Calculated properties

formula	symmetry	case	method	remark	result	experiment
NbTaAl6	C2/m	-	PET-OMAD-S (machine-learned potential)	-	bulk elastic modulus 119 GPa	-
monoclinic Ge4SSeTe2	Pm	+1.12% shear strain between [100] and [010]	LDA	doubtful: the gap is so narrow that the bands may be inverted	directionally averaged hole effective mass (harmonic mean) 0.190 m0	-
monoclinic YBiSc2In2N6	C2	at 2 GPa	SevenNet-0 (machine-learned potential)	-	cell volume per atom 13 Å³/atom	-
tetragonal ThSbS	P4/nmm	-	PBEsol	-	single-crystal elastic constant C44 42.61 GPa; Hill-averaged Poisson ratio 0.276; polycrystalline P-wave velocity 4.244 km/s; speed of sound (shear waves, polycrystal) 2.359 km/s; ΘD (elastic) 270.7 K	-
rhombohedral Mg2Hg6SeSTe6	R3m	-	PET-OMat-S (machine-learned potential)	-	single-crystal elastic constant C44 10.56 GPa; Hill-averaged Poisson ratio 0.331; polycrystalline P-wave velocity 2.817 km/s; speed of sound (shear waves, polycrystal) 1.417 km/s; ΘD (elastic) 146.0 K	-
Hg6Si2O7	C2/m	-	PBEsol	-	lattice parameter along the a axis 11.79 angstrom; unit-cell edge length b 7.615 angstrom; c-axis lattice parameter 6.043 angstrom; ρ_calc 9.012 g/cm^3; average nearest-neighbor distance 1.838 angstrom; interaxial angle β in the conventional cell 111.3 degrees	a = 11.755, b = 7.678, c = 5.991 Å (single crystal, single-crystal X-ray diffraction, on the paper's own axes), density = 9.4 g/cm³ (edgarbaileyite, directly measured)
monoclinic InGa3O6	Cm	-	PBEsol	doubtful	directionally averaged hole effective mass (harmonic mean) 0.582 m0	-
monoclinic SnGeSiSe6	P2	+1.6% biaxial strain in the (100) plane	PBEsol+D3(BJ)	-	theoretical minimum direct band gap 0.155 eV	-
ScBi2SbTe6	R3m	-	PBE+D3(BJ)	doubtful	electron effective mass 0.35 m0	-
orthorhombic Au2CuSn3	Cmc21	-	PBE	-	density of states within about 0.4 eV of the Fermi energy 0.372 states/eV per atom	-
cubic gallium(III) antimonide (GaSb)	F-43m	on the lattice of InSb	PBE	-	bulk elastic modulus 14 GPa	unstrained GaSb (zincblende, F-43m): bulk modulus = 56.3 GPa
orthorhombic KMnSnF7	Cmcm	-	PBE+U	-	highest spin moment of any atom 4.680 Bohr magnetons	-